First-principles data

- tristrontium dinitride (Sr₃N₂) (R3̄c): r²SCAN heat of formation -0.65 eV per atom; vs measured: Sr3N2 (phase not stated): formation enthalpy = -93.5 kcal/mol (298 K)
- NbNiAl (Imma): r²SCAN heat of formation -0.50 eV per atom
- Zr₅H₈ (I4/m): the RPA on a reaction (on r²SCAN's orbitals) reaction energy for H₂ release in the random phase approximation 1.61 eV per molecule
- yttrium oxytungstate (Y₂WO₆) (I4̄2m): G0W0 with the Bethe-Salpeter equation (from r²SCAN) lowest direct excitonic transition energy from G₀W₀ and the Bethe–Salpeter equation 5.14 eV, calculated E_b of the optical-gap exciton 1.55 eV
- MgAl10O16 (R3m): derived from diffusion Monte Carlo on cohesion (with LDA's fixed nodes) and from the RPA on formation and cohesion (on r²SCAN's orbitals) RPA underestimation of the cohesive energy 0.28 eV per atom
- Cr-jarosite KCr₃(SO₄)₂(OH)₆: r²SCAN+U calculated electronic band gap 2.80 eV
- RbCuO₂ (Cmcm): r²SCAN heat of formation -1.14 eV per atom
- rubidium hexabromotellurate(IV) (Rb₂TeBr₆) (I4/m): r²SCAN heat of formation -1.19 eV per atom
- Mg₄CdS₅ (R3m): HSE calculated electronic band gap 3.35 eV
- Tb₂Al₃Ge₄ (Cmce): r²SCAN (remark: 4f moments left out) net spin moment 0.00 μ_B/atom
- Ti₂V₂Co (I4/mmm): r²SCAN r2SCAN saturation magnetization μ_0M_s 0.00 T
- fluorite-type platinum dialuminide(211): r²SCAN surface energy per unit area 1.63 J/m^2
- WC-type niobium(III) nitride (P6̄m2): r²SCAN calculated electronic band gap 0.00 eV; vs measured: NbN (Fm-3m): band gap = 0 eV (a metal, no gap)
- Rb₂Te₂ (P6̄2m): the RPA on formation and cohesion (on r²SCAN's orbitals) energy of formation from the elements within the RPA -1.03 eV per atom
- ErNiGeSi₂ (Cmmm): r²SCAN heat of formation -0.68 eV per atom
- TiGe(210) (Pnma): GGA-PBEsol workfunction 4.37 eV
- Heusler Co₂ZrSn (Fm3̄m): r²SCAN (remark: not an altermagnet) transport spin polarization for the optimal current direction 0.00 %, largest altermagnetic splitting between spin-up and spin-down bands 0.00 eV, average altermagnetic spin splitting 0.000 eV
- CoSeO₃·H₂O (P2₁/c): r²SCAN+U+rVV10 calculated density 3.93 g cm⁻³, energy relative to competing phases 8 meV atom⁻¹
- Fe₈Co₂Ge (C2/m): r²SCAN volume 11.8 Å³/atom
- BeAl₂SiN₄ (Pc): r²SCAN G 152 GPa, elastic modulus 368 GPa
- silicon monotelluride (SiTe) (R3m), (0001)-oriented surface: r²SCAN+rVV10 surface energy per unit area 0.36 J/m^2
- K₂HgGeSe₄(110) (I4̄2m): r²SCAN ionization potential 3.68 eV
- orthorhombic lithium indium disulfide: r²SCAN net spin moment 0.00 μ_B/atom
- YGa₃S₆ (R3̄): AMSET (on r²SCAN's bands) electron mobility (μ_e) of the cell's absorber 37.7 cm2/V·s, hole drift mobility in the PV cell 23.8 cm2/V·s
- Mn₂FeSbO₆ (Pc): r²SCAN calculated density 5.92 g cm⁻³, energy relative to competing phases 76 meV atom⁻¹, energy of cohesion 4.79 eV per atom; vs measured: Mn2FeSbO6 (ilmenite type, R-3): density = 5.63 g/cm³
- Mn₂AlN (P6₃/mmc): r²SCAN calculated electronic band gap 0.00 eV
- wurtzite cobaltous oxide (P6₃mc): r²SCAN+U (remark: not an altermagnet) transport spin polarization for the optimal current direction 0.00 %, largest altermagnetic splitting between spin-up and spin-down bands 0.00 eV, average altermagnetic spin splitting 0.000 eV
- Sc₅CS₄ (C2/m): r²SCAN volume 16.8 Å³/atom
- BaPd₃P₂ (C2/m): r²SCAN calculated density 7.33 g cm⁻³, energy relative to competing phases 46 meV atom⁻¹, energy of cohesion 4.30 eV per atom, N(E_F) 0.51 per eV per atom
- ScMn₆Sn₆ (P6/mmm): r²SCAN+DMFT at 600 K with a fixed double counting, paramagnetic DMFT gap in the paramagnetic phase 0.0 eV, maximum instantaneous local moment along a single axis (DMFT) 3.18 μB, largest screened local moment along one axis from paramagnetic DMFT 2.81 μB
- CaPtGe2 (Immm), (105) surface: r²SCAN surface energy per unit area 0.89 J/m^2
- La₃FeO₆ (Cmc2₁): r²SCAN+U G 47 GPa, elastic modulus 125 GPa